Computed values

When Hg2Zn3S4Se [I-4m2] is calculated with r2SCAN, the V/N is 22.5 Å3/atom.
When monoclinic Cd2Zr3O8 [C2/m, No. 12] (-2.4% strain along [001], no Poisson relaxation) is calculated with r2SCAN (remark: without LO-TO splitting), the top zone-centre optical mode is 676 cm-1.
When trigonal CsGeSbCl6 [P312, No. 149] (fixed CsGeSbBr6 cell) is calculated with optB88-vdW, the calculated lowest direct band-gap energy E_dir is 2.802 eV.
We ran optPBE-vdW on hexagonal Be5Hf [P6/mmm, No. 191] and found that its product of resistivity and electron mean free path along the c direction is 20.97 10⁻¹⁶ Ω m².
When Zn2Si2PAs3 [C2] is calculated with evGW0@r2SCAN, the calculated E_g is 1.78 eV.
When monoclinic Cu2ZnIn2Se4S [Cm, No. 8] is calculated with PBEsol, the Voigt–Reuss–Hill shear modulus is 24.41 GPa, the Young's modulus E in the Hill approximation is 65.10 GPa, the ω_max(Γ) of the simulation cell is 312.7 cm-1, the energy relative to the composition-weighted average of Cu2ZnIn2S5 and Cu2ZnIn2Se5 in their Cm forms is 0.770 meV per atom, the Poisson's ratio (Hill) is 0.333 and the longitudinal sound velocity v_l (polycrystalline) is 4.192 km s⁻¹.
We ran r2SCAN on Y2PtAu [Amm2] (on the lattice of Y2PtCu) and found that its electron-phonon resistivity at 300 K is 17.4 μΩ·cm.
We ran PET-MAD-S 1.6 (machine-learned potential) on CuGa3Bi2Te2 [P-4m2] and found that its lowest q = 0 optical phonon frequency ν_opt (minus sign if imaginary) is 42.95 cm-1, its direction-averaged lattice contribution to the thermal conductivity at room temperature is 10.90 W/(m·K), its in-plane (⊥ c) lattice thermal conductivity at room temperature is 11.73 W/(m·K), its c-axis lattice thermal conductivity at room temperature is 9.242 W/(m·K) and its average lattice thermal conductivity of the isotopically pure crystal at room temperature is 11.05 W/(m·K).
When tetragonal CaZnMo2O8 [I-4, No. 82] is calculated with SG4, the electron effective mass is 1.24 m_0.
When Al0.75Ga0.25N (alloy, wurtzite, P63mc) is measured, the band gap is 5.25 eV (film, 300 K, deep-UV photoluminescence). We ran HSE06 on trigonal GaAl3N4 [P3m1, No. 156] (under uniaxial strain of +1.5% in the [0001] direction) and found that its calculated E_g is 4.56 eV.
We ran PBEsol on orthorhombic LiFeCl4 [Cmmm, No. 65] (remark: doubtful: it relaxed to a cell whose proportions differ from the given one's by over 8%) and found that its total magnetic moment per atom is 0.00 Bohr magnetons per atom.
We ran HSE06 on triclinic MgSc2Se2Te2 [P1, No. 1] (fixed MgGa2Se2Te2 cell) and found that its calculated lowest direct band-gap energy E_dir is 2.480 eV.
We ran AM05 on orthorhombic ZrTiC2 [Pmmn, No. 59] and found that its calculated E_g is 0.00 eV.
We ran r2SCANh on trigonal ScAl5N6 [P3m1, No. 156] ((0001) in-plane biaxial strain of +3%) and found that its calculated lowest direct band-gap energy E_dir is 4.272 eV.
When tetragonal BaInGa3 [I-4m2, No. 119] ((001) in-plane biaxial strain of +1%) is calculated with HSE06, the lowest q = 0 optical phonon frequency ν_opt (minus sign if imaginary) is 34.91 cm-1.
We ran LAK on trigonal RbLiZnO2 [P3m1, No. 156] and found that its V/N is 13.8 Å3/atom.
When antifluorite Ca2Ge ((001) in-plane biaxial strain of +1.5%) is calculated with PBEsol, the calculated lowest direct band-gap energy E_dir is 0.482 eV.
When tetragonal Ta5Rh [P4/mmm, No. 123] is calculated with LDA, the density of states within about 0.2 eV of the Fermi energy is 0.763 states/eV per atom.
When hexagonal TiIrGe [P6_3/mmc, No. 194] is calculated with PBEsol (remark: without LO-TO splitting), the top zone-centre optical mode is 315 cm-1.
We ran PBEsol on tetragonal Au4Ag3 [I4/mmm, No. 139] and found that its V/N is 16.8 Å3/atom.
When rhombohedral BeCd3TeS3 [R3m, No. 160] is calculated with HSE06 (remark: doubtful: two programs disagree under PBEsol), the V/N is 24.3 Å3/atom.
We ran HSE06 on tetragonal Hf2Zr3Ga [P4/mmm, No. 123] and found that its density of states within about 0.2 eV of the Fermi energy is 0.908 states/eV per atom.
When SrAuH3 [R3m] is calculated with r2SCAN, the calculated E_g is 1.09 eV.
When hexagonal MgPd2Ga [P6_3/mmc, No. 194] is calculated with mBEEF, the density of states within about 0.2 eV of the Fermi energy is 0.410 states/eV per atom.
When cubic CsRbMg2Cl6 [Fm-3m, No. 225] is calculated with HSE06 (remark: doubtful: it includes the strain energy of another functional's geometry), the energy relative to the composition-weighted average of RbMgCl3 and CsMgCl3 in their Pm-3m forms is 1.130 meV per atom.
When hexagonal TiB2 is calculated with HSE06, the density of states within about 0.4 eV of the Fermi energy is 0.112 states/eV per atom.
We ran r2SCAN0 on AsSeBr [P3m1] (on the lattice of AsSeCl) and found that its calculated lowest direct band-gap energy E_dir is 2.088 eV.
As measured, CaO (cubic, Fm-3m) has a density of 3300 kg/m³ (293 K). When zincblende CaO is calculated with r2SCAN, the crystal density is 2.601 g cm⁻³, the average nearest-neighbour interatomic distance is 2.266 angstrom, the cell parameter a is 5.232 angstrom and the mean bond length between the Ca site and its 4 nearest neighbours is 2.266 angstrom.
We ran HSE06 on TiAuGa [F-43m] (on the lattice of HfAuGa) and found that its lowest q = 0 optical phonon frequency ν_opt (minus sign if imaginary) is 154.9 cm-1.
We ran TM on CaSn2Te3 [P-3m1] and found that its formation energy from the elements is -0.74 eV/atom.
We ran r2SCAN+D3(BJ) on tetragonal CdZnS2 [I-42d, No. 122] and found that its low-frequency dielectric constant is 8.8.
We ran HSE06 on K2Na2SnO4 [C2/m] (on the lattice of K2Na2PbO4) and found that its calculated lowest direct band-gap energy E_dir is 2.720 eV.